First-principles data

| Formula | Space group | Case | Theory | Remark | Result | experimental value |
|---|---|---|---|---|---|---|
| Ba2SnO4 | - | (001) film, about 13 Å thick, with Sr for the outermost Ba | DFT (PBE) | - | electron affinity 1.99 eV | - |
| MoReS4 | Cm | sheet, 1 layer | DFT-LDA | - | work function φ 4.75 eV | - |
| MgCuAl2 | Cmcm | - | DFT (PBE) | - | electronic DOS in a window of about ±0.4 eV centered on the Fermi energy 0.268 states/eV per atom | - |
| MnReS4 | P-1, No. 2 | isolated sheet, 2 layers | DFT-LDA | doubtful | cleavage energy 0.31 J/m² | - |
| Cd2SSe | R3m, No. 160 | - | GLLB-SC | - | computed band-gap energy 1.55 eV | - |
| RhCo (11-20) | R-3m, No. 166 | 6.5 Å film | DFT (PBEsol) | - | work function φ 4.55 eV | - |
| MnZn4Te5 | Cm | neutral O interstitial, 30-atom cell, from the pure elements | DFT (PBE) | - | formation enthalpy -0.36 eV | - |
| PdNiGeSi | Pmn2_1, No. 31 | substitutional aluminum impurity at the silicon site, 1 in 8 | DFT (PBE) | - | electronic DOS in a window of about ±0.4 eV centered on the Fermi energy 0.307 states/eV per atom | - |
| Pb4Zn2SeTe5 | Pm | P substituting for Te (site 4 of 5), 20% P | r2SCAN meta-GGA | - | computed gap between the highest occupied and lowest unoccupied levels 0.000 eV | - |
| AlN | I4/mmm | neutral Al vacancy, under -2% of biaxial strain in the (001) plane, 32-atom cell, N-rich | MACE-MPA-0 (machine-learned potential) | - | formation enthalpy 4.82 eV | - |
| GaAlN2 (010) | Pmc2_1, No. 26 | 16.5 Å film | r2SCAN meta-GGA | - | electron affinity 3.40 eV | - |
| Hf2ZrCN | R3m, No. 160 | substitutional oxygen impurity at the nitrogen site, 1 in 7 | LAK | doubtful: the average over energy may be far from the value at the Fermi level itself, and can even change the other way | electronic DOS in a window of about ±0.4 eV centered on the Fermi energy 0.446 states/eV per atom | - |
| zinc-blende InP (110) | - | 16.6 Å film | DFT (PBEsol) | - | electron affinity 4.21 eV | electron affinity 4.4 eV ((110) face, derived from the photoelectric threshold) |
| Sn2CSi (11-20) | P3m1, No. 156 | 3.9 Å film | DFT (PBE) | - | mean nearest-neighbor separation 2.195 Å; z_max − z_min of the slab's atomic positions 3.118 Å; minimum atomic pair distance r_min 2.063 Å | - |
| ZrTi3O8 | C222, No. 21 | neutral titanium vacancy (site 2 of 2), 36-atom cell | DFT (PBEsol) | - | average displacement of first-nearest-neighbor atoms away from the defect site 0.231 Å; largest host-atom relaxation distance 0.591 Å | - |
| ZrTaC2 | P4/mmm, No. 123 | - | DFT (PBE) | doubtful: it includes the strain energy of another functional's geometry | mixing enthalpy with respect to Fm-3m ZrC and Fm-3m TaC -4.543 meV per atom | - |